DFT results

compound; symmetry; system; functional; remark; result; expt.
B1 sodium fluoride; -; -; r2SCAN0; -; ε_inf 1.75; electronic permittivity = 1.74 (NaCl structure, square of refractive index)
cubic cesium lead chloride; -; -; LAK; -; atomic volume 37.3 A^3/atom; volume = 35.22 Å³/atom (diffraction)
BaCuB2O5; C2; -; r2SCAN+D3; -; "unit-cell edge length a 6.471 angstrom; lattice parameter b 9.136 angstrom; unit-cell edge length c 3.963 angstrom; β 96.18 °"; a = 6.485, b = 9.165, c = 3.971 Å (on the paper's own axes)
rocksalt lithium chloride; -; based on the r2SCAN crystal structure; HSE06 with spin-orbit coupling; -; calculated smallest direct band-gap energy E_g,dir 7.74 eV; band gap = 9.4 eV (rock salt, mostly low-temperature values)
Fe2Ge3; P-4c2; -; PBE+D3; -; "unit-cell edge length a 5.487 angstrom; unit-cell edge length c 8.870 angstrom"; a = 5.585, c = 8.94 Å
hexagonal La2O3; P-3m1; -; vdW-DF2; -; "unit-cell edge length a 4.003 angstrom; unit-cell edge length c 6.357 angstrom"; a = 3.94, c = 6.13 Å (hexagonal)
ZnWO4; P2/c; on the r2SCAN+rVV10 structure; r2SCAN; -; ε_inf 4.94; -
UB4 (uranium tetraboride); P4/mbm; -; revTPSS; -; formation enthalpy -0.53 eV atom⁻¹; formation enthalpy = -58.7 kcal/mol (298 K)
vacancy-ordered double perovskite Rb2TeBr6; Fm-3m; on the r2SCAN+rVV10 structure; DD-r2SCANH with spin-orbit coupling; -; calculated smallest direct band-gap energy E_g,dir 3.40 eV; -
Hg3AsS4Br; P6_3mc; -; revPBE; it relaxed far from the starting structure; calculated energy gap 1.93 eV; optical gap = 2.43 eV (taken as an indirect gap, at room temperature, from a Tauc plot of absorption, on a single crystal)
scheelite-type PbWO4; I41/a; on the r2SCAN structure; CAM-B3LYP; -; calculated smallest direct band-gap energy E_g,dir 7.46 eV; band gap = 3.9 eV (scheelite)
Zn2In2S5; R3m; -; revPBE+D3; -; calculated smallest direct band-gap energy E_g,dir 0.30 eV; band gap = 2.65 eV (IIIa, 77 K, direct, E perpendicular to c, reflection)
SrSn2Se4; Fdd2; after r2SCAN+rVV10 structural relaxation; G0W0@HSE06; it relaxed far from the starting structure; calculated energy gap 2.37 eV; -
monazite lanthanum phosphate; -; -; r2SCAN; -; ε_inf 3.35; -
RbFeMo2O8 (rubidium iron molybdate); P-3m1; -; r2SCAN+D4; the highest polar mode's; transverse optical phonon frequency at the Γ point 968 cm^-1; -
CdCl2-type ferrous chloride; -; using the Hubbard-U-corrected r2SCAN-rVV10 structure; HSE06; on the structure from r²SCAN+U+rVV10, of the electrons alone, at long wavelengths; "n 1.83; optical anisotropy Δn 0.197"; refractive index = 1.567 (at 589 nm, 298 K)
Pb2VO2(SeO3)2Cl; P2_1; -; PBE0; -; "unit-cell edge length a 8.504 angstrom; lattice parameter b 5.311 angstrom; unit-cell edge length c 10.977 angstrom; β 112.85 °"; a = 8.333, b = 5.317, c = 10.71 Å (single crystal, 293 K, single-crystal X-ray diffraction, on the paper's own axes)
half-Heusler HoNiSb; -; based on the r2SCAN crystal structure; r2SCAN with independent particles and HSE06's gap, where absorption reaches 1 per μm; "by direct transitions alone, 1.11 eV above the indirect gap; 4f levels left out"; calculated optical bandgap (E_g^opt) 1.54 eV; band gap = 0.15 eV (thermal activation gap)
H3PO4 (phosphoric acid); P2_1/c; -; HSE06+D3; -; formation enthalpy -1.62 eV atom⁻¹; formation enthalpy = -1279 kJ/mol, or -1.657 eV/atom (298.15 K)
Ba3ThSe7; Imm2; -; rev-vdW-DF2; -; "unit-cell edge length a 5.816 angstrom; lattice parameter b 12.464 angstrom; unit-cell edge length c 9.515 angstrom"; -
ZrSe3; P21/m; -; RPBE; -; formation enthalpy -1.00 eV atom⁻¹; -
demicheleite-(Cl) (BiSCl); Pnma; -; revPBE; it relaxed far from the starting structure; formation enthalpy -0.63 eV atom⁻¹; formation enthalpy = -207.5 kJ/mol (powder, 298 K, decomposition pressure measurements)
Pb4Ga4GeS12; P-42_1c; -; BLYP; -; calculated energy gap 2.33 eV; band gap = 2.35 eV (optical spectrum)
NaAl11O17 (sodium beta-alumina); P6_3/mmc; -; MS2; -; atomic volume 10.5 A^3/atom; volume = 10.53 Å³/atom (diffraction)